DFT results

In experiments on TiOF2 (cubic, Pm-3m), the density is 3.09 g/cm³ (X-ray diffraction).
Task: estimate the DFT-r2SCAN result for titanium oxyfluoride in C2/c.
Answer: density ρ 3.266 g/cc, average nearest-neighbor distance 1.897 Å, unit-cell edge length a 8.813 Å, unit-cell parameter b 5.312 Å, lattice constant c 5.449 Å and β (conventional cell) 125.7 degrees

Q: What does DFT (LDA) give for CsLaCdCl6 in P312?
A: The computed lowest direct band-gap energy E_dir is 3.855 eV.

Task: estimate the DFT-HSE06 result for InCd2LiTe4 in I-42m.
Answer: computed lowest direct band-gap energy E_dir 2.004 eV and harmonic average of the effective mass of holes over crystal directions 0.302 mₑ

Q: What does DFT-r2SCAN give for L12 GaFe3?
A: The bulk modulus B_0 is 170 GPa.

Task: estimate the HSE06+D3 result for CF4 in Cmc21 (at 3 GPa).
Answer: effective mass of electrons 0.64 mₑ

Q: What does LDA+SOC give for SnPdU in P6/mmm (remark: doubtful: it includes the strain energy of another functional's geometry)?
A: The structural energy difference relative to the P63/mmc form is 141.7 meV atom⁻¹.

Task: estimate the DFT-r2SCAN result for Cr4BC in I422 ((001) plane strained biaxially by +0.8%).
Answer: (001) out-of-plane strain -0.719 %

Q: What does sX-LDA give for BaLiBi in P63/mmc?
A: The computed bandgap energy is 0.7 eV.

Q: What does DFT-PBEsol give for MnCaAsH in P4/nmm?
A: The unit-cell edge length a is 3.787 Å, the lattice constant c is 8.148 Å, the density ρ is 4.857 g/cc, the average nearest-neighbor distance is 2.312 Å, the min. As–1NN distance is 2.382 Å and the longest As bond length in the first coordination shell is 2.382 Å.

Q: What does vdW-DF2 give for Hf4ZrBN4 in I4/m?
A: The E_form is -1.7 eV atom⁻¹.

Q: What does r²SCAN+D3(BJ) give for TaPt3Se8 in C2/m (-1.6% uniaxial strain along [001])?
A: The unit-cell edge length a is 23.87 Å, the unit-cell parameter b is 3.691 Å, the lattice constant c is 6.263 Å, the density ρ is 8.752 g/cc, the average nearest-neighbor distance is 2.520 Å and the min. Ta–1NN distance is 2.561 Å.

Q: What does PBEsol+DMFT give for SnNbTiHf in P4mm?
A: The highest long-lived on-site d-electron moment in the paramagnetic (PM) phase is 0.115 μ_B, the largest instantaneous d-shell moment m_inst is 1.730 μ_B and the quasiparticle mass enhancement 1/Z is 1.106.

Q: What does SCAN0 give for ordered Cd0.25Hg0.75Te in Amm2?
A: The computed lowest direct band-gap energy E_dir is 0.631 eV.

Q: What does LDA (VWN) give for Ag4YBa in F-43m?
A: The density of electronic states g(E) within roughly 0.2 eV on either side of the Fermi level is 0.790 states/eV per atom.

Task: estimate the TASK result for Co2RuW2Si4 in P3m1.
Answer: computed lowest direct band-gap energy E_dir 0.934 eV

Q: What does DFT (LDA) give for C10H4O2Se4 in P-1 (remark: doubtful: it includes the strain energy of another functional's geometry)?
A: The E_form is 0.0 eV atom⁻¹.

Task: estimate the DFT-HSE06 result for Pd5Co3 in P4/mmm ((001) plane strained biaxially by +3%).
Answer: density of electronic states g(E) within roughly 0.2 eV on either side of the Fermi level 0.316 states/eV per atom, spin polarization ratio near the Fermi energy -38.32 % and max. atomic spin moment m_s 2.443 μ_B

Task: estimate the DFT-PBEsol result for SbNiF6 in R-3 (at p = 3 GPa).
Answer: density of electronic states g(E) within roughly 0.2 eV on either side of the Fermi level 0.315 states/eV per atom, spin polarization ratio near the Fermi energy -71.05 % and max. atomic spin moment m_s 1.486 μ_B

Q: What does mBEEF give for ordered CdS0.25Se0.5Te0.25 in P-4m2 (+1% strain along the [001] axis, no transverse cell relaxation)?
A: The computed lowest direct band-gap energy E_dir is 1.050 eV.

Q: What does DFT-r2SCAN give for ZnSrSi in P-6m2 (at the lattice parameters of LaZnSi)?
A: The computed bandgap energy is 0.0 eV.

Task: estimate the r²SCAN+D3(BJ) result for C8H26Al2N4 in P-1 (+1% biaxial strain in the (001) plane).
Answer: mean atomic volume 8 Å^3/atom

In experiments on unstrained EuOBr (P4/nmm), the volume is 20.57 Å³/atom (diffraction).
Task: estimate the rev-vdW-DF2 result for europium oxybromide in P4/nmm (uniaxially strained by +0.8% along [001]).
Answer: mean atomic volume 20 Å^3/atom

Experiment gives unstrained Nb5Se4 (I4/m) a band gap of 0 eV (a metal, no gap).
Q: What does DFT-PBEsol give for Nb5Se4 in I4/m (+2.25% shear strain between [001] and [100])?
A: The computed bandgap energy is 0.0 eV.

Task: estimate the DFT-r2SCAN result for WSnO5 in C2.
Answer: min. W–1NN distance 1.777 Å and longest W bond length in the first coordination shell 2.116 Å